formula; symmetry; system; method; remark; result; experiment
Mg4HfAg; P4/mmm; -; LDA; -; N(E) within ~0.2 eV of E_F 0.570 states/eV per atom; -
BaB2ZrO6; R-3; -; PBEsol; -; formation energy per atom -3.00 eV per atom; -
Ge1 Se1 Sn1 Te1; R3m, No. 160; -; PBEsol; doubtful: the gap is so narrow that the bands may be inverted; m_e* 0.12 mₑ; -
C1 Si3; Cm, No. 8; -; HSE06; -; calculated band gap 0.00 eV; -
B19 TiPt; -; biaxially strained by +2% in the (001) plane; PBEsol; -; atomic volume 15.5 Å^3/atom; unstrained TiPt (Pm-3m): volume = 16.26 Å³/atom (diffraction)
Mo2 S5 Se1 Sn1; Cm, No. 8; -; r²SCAN+rVV10; -; "minimum first-shell coordination distance d_min of Mo 2.371 Å; distance from molybdenum to the furthest atom in its first coordination sphere 2.796 Å"; -
Mn1 Ta2 W3; R-3m, No. 166; -; AM05; doubtful: it includes the strain energy of another functional's geometry; formation energy per atom 0.05 eV per atom; -
Al2 As2 Ga1 Sb1; Cm, No. 8; -; PBEsol; -; "orientationally averaged effective hole mass (harmonic average) 0.155 mₑ; Hill-averaged shear modulus G_H 36.13 GPa; Young's modulus (Voigt–Reuss–Hill average) 91.23 GPa; Poisson's ratio ν_H in the Hill approximation 0.262; Vickers hardness (empirical model) 5.456 GPa"; -